Computed values

compound & space group & case & measured & theory & remark & result \\
\hline
BaSrHfSnO6 & Pmmm & -0.8% uniaxial strain along [010] & - & r2SCAN & - & effective mass of electrons 0.37 m_0 \\
Na2InCrO4 & C2/m, No. 12 & - & - & PBE & - & E_form -1.74 eV per atom \\
CaIn2 & P63/mmc, No. 194 & +1.2% isotropic strain within the (0001) plane & - & MACE-MPA-0 (machine-learned potential) & - & strain energy per atom 1.977 meV per atom; ⟨σ∥⟩ (tension positive) 0.939 GPa \\
SrLaGaO4 (strontium lanthanum gallate) & I4mm, No. 107 & -0.5% isotropic strain within the (100) plane & - & PBEsol & - & strain energy per atom 0.679 meV per atom; ⟨σ∥⟩ (tension positive) -1.466 GPa \\
CdSnO3 (cadmium metastannate) & R32, No. 155 & - & CdSnO3 (Pnma): optical gap 3.0 eV (at an unstated temperature) & PBEsol & - & calculated electronic band gap 0.44 eV \\
ordered Cd0.5Hg0.5S & F-43m, No. 216 & - & - & HSE06+D3(BJ) & - & calculated electronic band gap 1.20 eV \\
RuNiAg2 & R3m & - & - & PBE & - & E_form 0.26 eV per atom \\
ZrSnS4 & - & 2D sheet & - & PBEsol & without LO-TO splitting & maximum zone-center phonon frequency (no LO-TO splitting) 347 1/cm \\